{"compound": "LaSH", "space_group": "P4/nmm, tetragonal", "method": "r2SCAN+rVV10", "volume [Å³/atom]": 18.0}
{"compound": "TaNbMo2Al12", "space_group": "Pmmm, orthorhombic", "system": "-2.4% uniaxial strain along [100]", "method": "PBEsol", "volume [Å³/atom]": 15.1}
{"compound": "Cd3STe2", "space_group": "Cm, monoclinic", "system": "at 0.5 GPa", "method": "PBE", "volume [Å³/atom]": 32.3}
{"compound": "InYO3", "space_group": "P3m1", "method": "revPBE", "volume [Å³/atom]": 13.5, "expt.": "InYO3 (P63cm): volume 13.86 Å³/atom (diffraction)"}
{"compound": "zinc-blende GaAs", "space_group": "F-43m", "system": "-0.75% biaxial strain in the (110) plane", "method": "MACE-MPA-0 (machine-learned potential)", "volume [Å³/atom]": 23.4, "expt.": "unstrained GaAs (F-43m): volume 22.59 Å³/atom (diffraction)"}
{"compound": "α-molybdenum monoboride", "method": "PBEsol", "volume [Å³/atom]": 10.2, "expt.": "volume 10.23 Å³/atom (diffraction)"}
{"compound": "Mg2Cu3O5", "space_group": "I-4m2, tetragonal", "system": "at 12 GPa", "method": "PBE", "volume [Å³/atom]": 10.0}
{"compound": "Pb3Si3N8", "space_group": "P-6, hexagonal", "method": "MACE-MPA-0 (machine-learned potential)", "volume [Å³/atom]": 14.4}
{"compound": "Ni2CuIn3", "space_group": "Cmmm, orthorhombic", "method": "PBEsol", "volume [Å³/atom]": 17.1}
{"compound": "TiWSi4", "space_group": "Amm2, orthorhombic", "method": "PET-OMat-S (machine-learned potential)", "volume [Å³/atom]": 14.2}
{"compound": "PdNiGe2", "space_group": "P21/m, monoclinic", "method": "PBEsol", "volume [Å³/atom]": 14.5}
{"compound": "HfSn2S3Se3", "space_group": "Cm, monoclinic", "method": "rev-vdW-DF2", "volume [Å³/atom]": 24.6}
{"compound": "Zn5S3Se2", "space_group": "R3m, rhombohedral", "system": "+1.5% biaxial strain in the (10-10) plane", "method": "LDA", "volume [Å³/atom]": 20.2}
{"compound": "RuO2 (ruthenium dioxide)", "space_group": "P42/mnm, tetragonal", "system": "+1.2% biaxial strain in the (001) plane", "method": "GFN1-xTB (tight binding)", "volume [Å³/atom]": 10.7, "expt.": "unstrained RuO2 (P42/mnm): volume 10.45 Å³/atom (diffraction)"}
{"compound": "Ge3Si", "space_group": "P3m1, trigonal", "system": "-1.5% biaxial strain in the (0001) plane", "method": "SevenNet-0 (machine-learned potential)", "volume [Å³/atom]": 22.3}
{"compound": "Li2SnTeO6", "space_group": "R3, rhombohedral", "method": "PBE", "volume [Å³/atom]": 10.8, "expt.": "Li2SnTeO6 (Pnn2): volume 10.89 Å³/atom (diffraction)"}
{"compound": "CuIn2", "space_group": "P-3m1, trigonal", "system": "at 4 GPa", "method": "PET-MAD-S 1.6 (machine-learned potential)", "volume [Å³/atom]": 19.1}
{"compound": "Pb2TeO5", "space_group": "C2/m, monoclinic", "method": "r²SCAN", "volume [Å³/atom]": 17.6, "expt.": "Pb2TeO5 (Cc): volume 14.62 Å³/atom (diffraction)"}
{"compound": "Ni2PdSn", "space_group": "F-43m, cubic", "method": "PBE", "volume [Å³/atom]": 14.4}
{"compound": "CuInSSe", "space_group": "R3m", "system": "+1% uniaxial strain along [11-20]", "method": "PET-MAD-S 1.6 (machine-learned potential)", "volume [Å³/atom]": 22.7}
{"compound": "K2CoP2", "space_group": "Cmcm, orthorhombic", "method": "PBE", "volume [Å³/atom]": 24.9}
{"compound": "ScSbGe2Te2", "space_group": "P4mm, tetragonal", "system": "+1% biaxial strain in the (001) plane", "method": "PBEsol", "volume [Å³/atom]": 23.4}
{"compound": "Ga2AlN2P", "space_group": "P3m1, trigonal", "system": "+0.75% biaxial strain in the (0001) plane", "method": "r²SCAN", "volume [Å³/atom]": 13.9}
{"compound": "Ge2BiSbTe5", "space_group": "R3m, rhombohedral", "method": "rev-vdW-DF2", "volume [Å³/atom]": 31.3}